Task: estimate the r2SCAN+D3(BJ)-ATM result for C2ClNO (P-1) (at p = 1.5 GPa).
Answer: atomic volume 15 A^3/atom

Q: What does rVV10 give for α-nitrogen (N) (at p = 3 GPa)?
A: The atomic volume is 15 A^3/atom.

Q: What does DFT-LDA give for ScInAl2N4 (R3m)?
A: The atomic volume is 10 A^3/atom.

Q: What does r²SCAN give for ZnPtHf (P21/m)?
A: The atomic volume is 17 A^3/atom.

Task: estimate the EAM (force field) result for D019 WCo3 (P63/mmc) (-3% biaxial strain in the (10-10) plane).
Answer: atomic volume 12 A^3/atom
Experimentally, unstrained WCo3 (P63/mmc) has a volume of 11.69 Å³/atom (diffraction).

Task: estimate the PET-OMat-S (machine-learned potential) result for BaNiCuSi (P63mc).
Answer: atomic volume 21 A^3/atom

Task: estimate the OFR2 result for Al2Ge2Se3S (Fmm2).
Answer: atomic volume 22 A^3/atom

Task: estimate the GGA-PBEsol result for strontium zinc oxide (P4/mmm).
Answer: atomic volume 14 A^3/atom
In experiments on SrZnO2 (Pnma), the volume is 13.90 Å³/atom (diffraction).

Q: What does r2SCAN+rVV10 give for NbTiGeC (P-3m1)?
A: The atomic volume is 14 A^3/atom.

Q: What does GGA-PBEsol give for SnHgSe (Cmme) (at p = 4.5 GPa)?
A: The atomic volume is 24 A^3/atom.

Q: What does DFT-LDA give for rocksalt aluminum nitride?
A: The atomic volume is 8 A^3/atom.
In the lab, AlN (P63mc) shows a volume of 10.43 Å³/atom (diffraction).

Task: estimate the HSEsol result for Lu2RuP (Amm2).
Answer: atomic volume 19 A^3/atom